First-principles data

According to LDA, FePd6Pt (P4/mmm) (with the lattice vectors of FePtNi6) has a theoretical E_gap of 0.0 eV.
At the HSE06 level, ordered Ge0.4Si0.6 (R-3m) shows a theoretical E_gap of 1.0 eV.
At the r2SCAN level, CdMg6O8Zn (Cmmm) shows a theoretical E_gap of 2.6 eV.
According to r2SCAN, Sn3Ge3As8 (R-3m) (at 1 GPa) has a theoretical E_gap of 0.0 eV.
At the PBE level, Mg2PdZn (P4/mmm) (ε_[001] = +0.5%, uniaxial) shows a theoretical E_gap of 0.0 eV.
According to GW (G0W0@PBE), wurtzite LiBr (P63mc) (-3% uniaxial strain along [1-100]) has a theoretical E_gap of 7.4 eV. In experiments on unstrained LiBr (Fm-3m), the band gap is 7.6 eV.
According to HSE06, HfO8Si3 (P3) has a theoretical E_gap of 6.7 eV.
At the rev-vdW-DF2 level, LiBS2 (lithium metathioborate) (P3m1) (+2% strain along [0001], no Poisson relaxation) shows a theoretical E_gap of 0.9 eV.
According to PBEsol, Cr2MoPb6 (C222) (remark: not the ground state; doubtful) has a theoretical E_gap of 0.0 eV.
At the HSEsol level, GeO6Si2 (C2) (+1% biaxial strain parallel to (001)) shows a theoretical E_gap of 6.4 eV.
At the HSE06 level, HfZrSi2O8 (I-4) (+2% uniaxial strain along [001]) shows a theoretical E_gap of 6.2 eV.
According to LDA, Ge2BiGaTe5 (R3m) has a theoretical E_gap of 0.0 eV.
According to PBEsol+D3, Na2O (disodium oxide) (Pn-3m) has a theoretical E_gap of 0.7 eV.
At the LAK level, Mn3O6Se (R3) shows a theoretical E_gap of 0.9 eV.
At the PBE0@PBE level, O5SnW (Cm) (at p = 5 GPa) shows a theoretical E_gap of 4.7 eV.
According to r2SCAN, rock-salt nickel monoxide (+2% biaxial strain parallel to (001)) (remark: not the ground state) has a theoretical E_gap of 0.7 eV. In the lab, unstrained NiO (rocksalt, Fm-3m) shows a band gap of 3.8 eV (reflectance).
At the HSE06@PBE level, AlGaLi2O4 (C2/m) shows a theoretical E_gap of 6.6 eV.
According to PBE, Ti2Nb5 (C2/m) (+1% biaxial strain in the (001) plane) has a theoretical E_gap of 0.0 eV.
According to MS2, a freestanding sheet of PbBr2 (lead dibromide) (biaxial in-plane strain ε = +4.8%) has a theoretical E_gap of 2.8 eV.
According to GW (G0W0@PBE), C3PbSn2 (P3m1) (ε_[0001] = -3%, uniaxial) has a theoretical E_gap of 0.3 eV.
At the GW (G0W0@PBEsol) level, Al2BiO6Sc (P-3m1) shows a theoretical E_gap of 2.9 eV.
According to PBEsol, ordered Sn0.2Si0.8C (P3m1) (+1.5% biaxial strain parallel to (0001)) has a theoretical E_gap of 0.9 eV.
At the rSCAN level, SnBiSbS4 (I-4m2) shows a theoretical E_gap of 0.0 eV.
According to HSE06@PBE, MgZn2Te3 (Imm2) has a theoretical E_gap of 2.6 eV.